* CsCl-type cesium bromide (space group Pm$\bar{3}$m, cubic): HSE06 calculated minimum direct band gap 5.448 eV [experiment: band gap 7.3 eV]
* YSeO3F (space group P21/m), -1.5% uniaxial strain along [100]: HSE06 calculated minimum direct band gap 5.645 eV
* YCd$_{2}$SbO$_{6}$ (space group R3, rhombohedral), strained +2.25% in shear between [0001] and [11$\bar{2}$0]: r2SCAN calculated minimum direct band gap 2.494 eV
* full-Heusler NbFe2Al (space group Fm-3m), +1% biaxial strain in the (110) plane: OFR2 calculated minimum direct band gap 0.300 eV
* monoclinic nitrogen dioxide (space group P2$_{1}$/c, monoclinic): HSE06+D3 calculated minimum direct band gap 4.477 eV
* ordered Mg$_{0.5}$Zn$_{0.5}$O (space group P3m1, trigonal): HSE06 calculated minimum direct band gap 3.347 eV [experiment: Mg0.5Zn0.5O (alloy, P63mc): band gap 4.5 eV (film)]
* Ba$_{5}$AsP$_{7}$ (space group Cm, monoclinic): HSE06 calculated minimum direct band gap 1.716 eV
* magnesium fluoride (MgF$_{2}$) (space group Pbcn, orthorhombic): evGW0@r2SCAN calculated minimum direct band gap 12.57 eV [experiment: MgF2 (P42/mnm): band gap 12.4 eV (reflectance)]
* Na$_{2}$WO$_{2}$F$_{4}$ (space group C2/m, monoclinic): r2SCAN0+SOC calculated minimum direct band gap 5.417 eV
* LiAgGa$_{2}$Se$_{4}$ (lithium silver gallium selenide) (space group I$\bar{4}$, tetragonal): r2SCAN calculated minimum direct band gap 1.782 eV [experiment: Li0.5Ag0.5GaSe2 (alloy, I-42d): band gap 2.2 eV]
* molybdenum trioxide (MoO$_{3}$) (space group P6$_{3}$, hexagonal), -1.2% (10$\bar{1}$0) biaxial strain: B1WC calculated minimum direct band gap 3.818 eV [experiment: MoO3 (orthorhombic alpha-MoO3, Pnma): smallest direct gap 3.2 eV (nanostructure, diffuse reflectance spectroscopy)]
* KCuS (potassium copper sulfide) (space group Cmcm, orthorhombic): HSE03 calculated minimum direct band gap 2.882 eV, hole conductivity effective mass (directional harmonic mean) 1.545 m_0, VRH shear modulus G 3.98 GPa, polycrystalline Young's modulus (Hill) 10.96 GPa, Poisson's ratio (Hill) 0.378, polycrystalline P-wave velocity 2.966 km/s